First-principles data

TaMnRuGa (#216), (110) surface plane, 4.3 Å film by r²SCAN => work function 4.39 eV
Ti3CuZn2 (#123), neutral interstitial H, 24-atom cell, from the pure elements by LDA (remark: doubtful: it includes the strain energy of another functional's geometry) => formation energy -0.85 eV
Cd4ZnS4Te (Imm2), (010) surface, 8.3 Å film by HSE06 => surface energy 0.32 J/m2
PdAuAg4 (C2/m), neutral Au-on-Pd antisite, 36-atom cell by PBEsol => density of states within about 0.4 eV of the Fermi level 0.293 states/eV per atom
NiSn2 (#225), neutral Ni vacancy, 24-atom cell, Ni-rich by r2SCAN+rVV10 => formation energy 0.96 eV
Sr2Bi2O5 (#11), Zn-for-Bi substitution (site 2 of 2), 1 in 8 by optB88-vdW (remark: doubtful: it includes the strain energy of another functional's geometry) => substitution energy 0.75 eV
Co3Ni4Al7 (#99) by EAM (force field) => elastic constant C44 68.00 GPa, Poisson's ratio (Hill average) 0.392
LaTiPt2Zn (#119), (100) surface plane, 8.1 Å film by r²SCAN => mean distance to the nearest neighbour 2.629 Å, distance between the film's outermost nuclei 6.114 Å, shortest distance between two atoms 2.480 Å
wurtz-stannite Cu2HgSiSe4, Co-for-Cu substitution, 1 in 8 by HSEsol (remark: doubtful) => calculated widest gap near the Fermi level 0.548 eV
AuSn2 (#15), (001) surface plane, 10.7 Å film by vdW-DF2 => work function 4.60 eV
TaMoSe3Te (#8), two-dimensional structure, 2 layers by rVV10 => cleavage energy 0.46 J/m2
PdGa3 (#63), (100) surface plane, 5.1 Å film by r²SCAN => surface energy 0.89 J/m2
U3Si (I4/mcm) by r²SCAN => volume 18.9 Å³/atom [experimental value: volume = 19.77 Å³/atom (diffraction)]
Pb3SnSe2Te2 (#8), (010) surface plane, 11.0 Å film by TM (remark: doubtful: it includes the strain energy of another functional's geometry) => surface energy 0.42 J/m2
Sc4Ru3Ga (#166) by SevenNet-l3i5 (machine-learned potential) => formation energy -0.61 eV/atom
Pt5Cu (#65), neutral Cu vacancy, 36-atom cell, Pt-rich by vdW-DF-C09 (remark: doubtful: it includes the strain energy of another functional's geometry) => formation energy 1.30 eV